Calculated properties

When Au6Bi2Ge (P-3m1) is calculated with r²SCAN, the Vzz at the Au nucleus is -7.13 ×10²¹ V/m², the electric field gradient asymmetry η at the gold nucleus is 0.25, the absolute value of the nuclear quadrupole coupling constant of gold is 94.3 MHz and the maximum gold nuclear quadrupole resonance (NQR) frequency is 47.7 MHz.
Measurements on HoVO3 (Pnma) find an ordered moment of 1.42 μB (single crystal, for V, 6 K, single-crystal neutron diffraction). We ran HSE on HoVO3 (P21/c) (remark: 4f moments left out) and found that its size of the largest magnetic moment inside any vanadium atomic sphere is 1.49 μB.
When hexagonal Pd2Si(11-21)/orthorhombic Si2N2O(100) is calculated with r2SCAN+rVV10, the interfacial dipole is -0.29 eV.
When orthorhombic LaYO3(001)/hexagonal SrTa4O11(10-12) is calculated with r2SCAN+rVV10, the work of separation is 2.07 J/m², the shortest nearest-neighbour distance across the interface is 1.96 Å and the interfacial dipole is -1.53 eV.
When KO4Pt2Rb (Amm2) is calculated with r²SCAN, the molecular-field ordering temperature is 104 K, the Curie-Weiss temperature θCW is -106 K, the energy span of the magnon dispersion is 32 meV and the maximum spin wave speed c_max is 29 km s⁻¹.
We ran r²SCAN on the 193Ir Mössbauer spectrum of LaRhIrSnP (P4/nmm) and found that its electric quadrupole splitting at the iridium nucleus is 0.38 mm/s, its Vzz at the Ir nucleus is 2.45 ×10²¹ V/m² and its electric field gradient asymmetry η at the iridium nucleus is 0.00.
We ran r²SCAN on BCaLa (Cmcm) and found that its volume per atom is 28.1 Å³/atom.
When the 197Au Mössbauer effect in AgAu2Pd5 (Pbam) is calculated with r²SCAN, the electric quadrupole splitting at the gold nucleus is -0.20 mm/s, the Vzz at the Au nucleus is -1.88 ×10²¹ V/m² and the electric field gradient asymmetry η at the gold nucleus is 0.40.
We ran r²SCAN on ScTi2Pd2In3 (Amm2) and found that its altermagnetic stabilisation energy, min E_other − min EAM is 2.1 meV per magnetic atom.
When PdPtZn (Cmcm) is calculated with r²SCAN, the Vzz at the Pt nucleus is 5.51 ×10²¹ V/m² and the electric field gradient asymmetry η at the platinum nucleus is 0.21.
When the neutral point defect V_Zn in antiperovskite Mn3NZn (Pm-3m) (Zn-rich regime) is calculated with r²SCAN (remark: ends as Mn on Zn's site, 4.8 Å from a vacancy of Mn), the ΔM_net is 0.2 μB.
When hexagonal CaP(10-10) on rhombohedral GeSb2Te4(0001) is calculated with r2SCAN+rVV10 with HSE06 band edges (remark: this method missed its lab check), the valence band offset Ev(CaP) − Ev(GeSb2Te4) is 0.19 eV and the conduction band offset Ec(CaP) − Ec(GeSb2Te4) is 1.09 eV.
We ran r²SCAN on BiIn8 (I4/mmm) and found that its formation energy relative to the convex hull is 58 meV atom⁻¹.
When Ir4ScSn6 (I-42m) is calculated with r²SCAN, the absolute value of the nuclear quadrupole coupling constant of iridium is 86.5 MHz and the maximum iridium nuclear quadrupole resonance (NQR) frequency is 47.1 MHz.
We ran r²SCAN on Al3Ca2Ir (P6_3/mmc) and found that its Vzz at the Ir nucleus is -11.5 ×10²¹ V/m² and its electric field gradient asymmetry η at the iridium nucleus is 0.00.
We ran r2SCAN+rVV10 on Mg3Si4O10(OH)2 (P-1) (at 300 K) and found that its intragranular κ_lat along the a axis (grain size 100 nm) is 18 W m⁻¹ K⁻¹, its intragranular κ_lat along the b axis (grain size 100 nm) is 18 W m⁻¹ K⁻¹ and its lattice contribution to the thermal conductivity along c within one grain of size 100 nm is 1.7 W m⁻¹ K⁻¹.
We ran r²SCAN on BiF6NaRb (P-31c) and found that its net magnetization is 0.00 Bohr magnetons per atom.
We ran r²SCAN on Al3Au6Y2 (R-3c) and found that its Vzz at the Au nucleus is 9.87 ×10²¹ V/m², its electric field gradient asymmetry η at the gold nucleus is 0.73, its absolute value of the nuclear quadrupole coupling constant of gold is 130 MHz and its maximum gold nuclear quadrupole resonance (NQR) frequency is 70.8 MHz.
We ran HSE on Ba2NiO6Pt (Fm-3m) and found that its size of the largest magnetic moment inside any nickel atomic sphere is 1.78 μB, its size of the largest magnetic moment inside any platinum atomic sphere is 0.77 μB and its size of the largest magnetic moment inside any oxygen atomic sphere is 0.21 μB.
When Cr3S8Sn (R-3m) is calculated with r2SCAN with spin–orbit coupling, the MAE/V is 0.016 MJ/m³ and the magnetocrystalline anisotropy energy is 0.0080 meV per magnetic atom.
When the point defect Eu_Ba in Al4BaO7 (Pnma) (in the growth limit that most favours this defect) is calculated with r2SCAN with HSE06 band edges, the E_form (EF at midgap) is 0.75 eV.
When Mg2MnGa3 (Cmcm) is calculated with r2SCAN with spin–orbit coupling, the m_orb(Mn) for M ∥ b is 0.014 μB and the orbital moment of Mn for a-axis magnetisation is 0.016 μB.
We ran r2SCAN+rVV10 with HSE06 band edges on S vacancy in ScPSe3S (P-1) (in the growth that favours it most) (remark: further charges may be stable) and found that its charge-state +1 formation energy (EF at the VB maximum) is 0.68 eV.
When Al5Co6Si (Cmmm) is calculated with r2SCAN with spin–orbit coupling, the MAE/V is 0.0008 MJ/m³ and the magnetocrystalline anisotropy energy is 0.0001 meV per magnetic atom.
When Hf4CoAu (P4/mmm) is calculated with r²SCAN, the absolute value of the nuclear quadrupole coupling constant of gold is 273 MHz and the maximum gold nuclear quadrupole resonance (NQR) frequency is 137 MHz.
We ran r2SCAN+U on TiNbO4 (I-4m2) and found that its occupation n_3d per Ti atom is 2.0, its Ti 3d-band center vs. EF (occupied states) is -4.55 eV, its occupation n_4d per Nb atom is 2.6, its Nb 4d-band center vs. EF (occupied states) is -6.68 eV, its occupation n_2p per O atom is 4.9 and its O 2p-band center vs. EF (occupied states) is -5.63 eV.
When the point defect Nb_Pb in ClNbO8Pb2Se2 (P2_1) (2a (0.31, 0.45, 0.52)) is calculated with r2SCAN with HSE06 band edges (remark: further charges may be stable), the ΔEb (classical, nonradiative hole capture, q = +2) is 0.55 eV.
When the 197Au Mössbauer effect in Au2MgSrZn2 (P-3m1) is calculated with r²SCAN, the electric quadrupole splitting at the gold nucleus is 2.09 mm/s, the Vzz at the Au nucleus is 19.7 ×10²¹ V/m² and the electric field gradient asymmetry η at the gold nucleus is 0.00.
We ran r²SCAN on Nb3Ir2In3 (P-62m) and found that its absolute value of the nuclear quadrupole coupling constant of iridium is 61.1 MHz and its maximum iridium nuclear quadrupole resonance (NQR) frequency is 30.6 MHz.
When Sr2P7I (P213) is calculated with r2SCAN+rVV10 and r2SCAN, the hole-polaron mass m_pol is 4.5 m0.
We ran r²SCAN on amorphous Al2O3 on InAlAs2 (remark: a learned potential made the glass; this method failed its lab check) and found that its density of the dielectric is 3.015 g/cm3 and its ion-clamped dielectric constant of the insulator is 2.713.
When AlFe2Y2 (Immm) is calculated with r2SCAN with spin–orbit coupling, the MAE/V is 0.16 MJ/m³ and the magnetocrystalline anisotropy energy is 0.051 meV per magnetic atom.